First-principles data

When the (110) face of rock-salt magnesium oxide (thickness t = 10.4 Å) is calculated with r2SCAN, the ionization potential (IP) is 4.83 eV. In the lab, MgO (Fm-3m) shows an ionisation energy of 9.1 eV (UPS).
When the (100) face of Mn2FeGe in Ama2, #40 (thickness t = 8.3 Å) is calculated with PBE, the net magnetic moment μ is 1.47 μB per atom.
When neutral antisite S on the W sublattice in a sheet of ReMoW2S8 (vs. pure elements, 36 atoms/cell) is calculated with r²SCAN+SOC (remark: doubtful: it includes the strain energy of another functional's geometry), the ΔEf is 4.40 eV.
When a neutral Se-on-Te antisite (site 5 of 5) in a sheet of Bi3Sb3Se4Te5 (30-atom cell) is calculated with HSE06@PBE, the calculated widest gap in the density of states around EF is 1.166 eV and the calculated HOMO-LUMO energy gap ΔEHL is 1.166 eV.
When SnGe2O6 in C2 is calculated with r2SCAN (remark: doubtful), the hole effective mass (harmonic mean over directions) is 4.874 m_0.
When the (100) surface of SrCa5 in C2/m (9.7 Å film) is calculated with PBE, the work function is 2.84 eV.
When a film with its surfaces parallel to the (001) planes of titanium monosilicide (approx. thickness 10 Å, Cu instead of the outermost Si) is calculated with PBE, the net magnetic moment μ is 0.09 μB per atom.
When a two-dimensional crystal of Sn2ZrPtS4Se4 is calculated with PBEsol, the calculated widest gap in the density of states around EF is 0.594 eV and the calculated HOMO-LUMO energy gap ΔEHL is 0.594 eV.
We ran r²SCAN0 on Ag2InGaSe4 in I-4, #82 and found that its calculated bandgap is 1.91 eV. As measured, AgGa0.5In0.5Se2 (alloy, I-42d) has a band gap of 1.4 eV (optical transmission edge).
When the (10-10) surface of Ti2CN in P-3m1 (7.8 Å film) is calculated with AM05, the work function is 2.36 eV.
We ran RPBE on the (11-20) face of Mg2PCl in P3m1, #156 (thickness t = 11.9 Å) and found that its ionization potential (IP) is 4.93 eV.
When Mg4Zn3HgSe2Te6 in Cm, #8 is calculated with PBE, the average distance d_avg from Hg to the 4 nearest atoms is 2.827 Å and the average distance d_avg from Zn to the 4 nearest atoms is 2.654 Å.
When the (110) face of Fe2PtPd in Pmmm, #47 (thickness t = 8.7 Å) is calculated with PBEsol (remark: doubtful: differences from other cells or methods may come from unequal k-meshes, smearings or other settings), the largest single-site spin moment (m_max) is 3.066 μB.
We ran LDA on ScZr2C3 in I4/mmm, #139 and found that its DOS within ~0.2 eV of EF is 0.321 states/eV per atom.
We ran r2SCAN on CSi7 in Cm, #8 and found that its DOS within ~0.2 eV of EF is 0.032 states/eV per atom.
When the (111) face of cubic strontium chloride (thickness t = 16.0 Å) is calculated with r²SCAN+rVV10+SOC, the ionization potential (IP) is 7.58 eV.
When an O-for-F substitution in cubic perovskite potassium nickel trifluoride (O doping level: 4.17%) is calculated with PBE (remark: not the ground state), the a-axis length is 4.070 Å, the mean distance between the dopant and its 2 nearest neighbours is 1.885 Å and the relative change in volume per atom is -0.562 %.
When the (0001) face of C40 tantalum disilicide (thickness t = 10.9 Å) is calculated with vdW-DF2 (remark: doubtful: it includes the strain energy of another functional's geometry), the surface energy γ is 1.89 J m⁻².
We ran HSE06 on the (010) surface of Y3Ru in Pnma (13.6 Å film) and found that its calculated bandgap is 0.00 eV.
We ran PBEsol on the (11-20) face of InGaN2 in P3m1, #156 (thickness t = 5.0 Å) and found that its calculated bandgap is 0.62 eV. As measured, In0.5Ga0.5N (alloy, wurtzite, P63mc) has a band gap of 1.75 eV (film, 295 K, optical absorption).
We ran PBE on the (010) face of CoPdAs in Pnma, #62 (thickness t = 7.4 Å) and found that its calculated bandgap is 0.00 eV.
When monoclinic indium germanate is calculated with LDA (remark: doubtful: it includes the strain energy of another functional's geometry), the formation energy per atom is -1.91 eV/atom.
We ran PBEsol on RbNaF2 in P4/mmm, #123 and found that its volume is 18.4 Å^3/atom.
When the (111) face of Co3Al in Pm-3m, #221 (thickness t = 6.1 Å) is calculated with PBEsol, the surface energy γ is 2.09 J m⁻².